Computed values

Task: estimate the MACE-MPA-0 (machine-learned potential) result for CsNa2SbSe4 [I-42m] (under uniaxial strain of -0.8% in the [100] direction).
Answer: V/N 35.4 Å³/atom

Q: What does DFT (LDA) give for ordered GaSb0.25As0.75 [Cm] (under uniaxial strain of +1.5% in the [001] direction)?
A: The V/N is 24.1 Å³/atom.

Task: estimate the PET-OMat-S (machine-learned potential) result for Co2Cu3NiAl6 [Pm] (under uniaxial strain of +4.5% in the [001] direction).
Answer: V/N 12.7 Å³/atom

Q: What does BEEF-vdW give for Sr2Ca2Sb2Te [I4/mmm]?
A: The V/N is 40.0 Å³/atom.

Task: estimate the GAM result for Mg5CuIn [P4/mmm].
Answer: V/N 21.5 Å³/atom

Q: What does DFT-PBEsol give for Ba2SrY3Ag3Ga3 [Imm2]?
A: The V/N is 26.2 Å³/atom.

Q: What does SevenNet-l3i5 (machine-learned potential) give for Ag12CuAu [Cmmm] (under uniaxial strain of -0.5% in the [100] direction)?
A: The V/N is 17.6 Å³/atom.

Task: estimate the hybrid DFT (HSE06) result for CsMgAlP2 [C2/m].
Answer: V/N 27.5 Å³/atom

Task: estimate the EAM (force field) result for Cu4Al3 [C2/m].
Answer: V/N 12.8 Å³/atom

Task: estimate the DFT-PBEsol result for neptunium triiodide [P63/m] (remark: not the ground state).
Answer: V/N 35.8 Å³/atom

Task: estimate the PET-OMAD-S+D3(BJ) (machine-learned potential) result for Hg2Mg4SeTe5 [P3m1].
Answer: V/N 31.3 Å³/atom

Q: What does rVV10 give for ordered Mo0.25W0.75Te2 [P-1]?
A: The V/N is 27.0 Å³/atom.

Q: What does r2SCAN+D3(BJ) give for WC-type molybdenum phosphide?
A: The V/N is 14.2 Å³/atom.
Experiment gives MoP (P-6m2) a volume of 14.35 Å³/atom (diffraction).

Q: What does rev-vdW-DF2 give for Ti3PtS8 [R-3m]?
A: The V/N is 19.4 Å³/atom.

Task: estimate the EAM (force field) result for Co6Cu2FeNi [Amm2].
Answer: V/N 11.3 Å³/atom

Q: What does hybrid DFT (HSE06) give for MgTl2CdF6 [P4/mmm] (6 GPa)?
A: The V/N is 14.7 Å³/atom.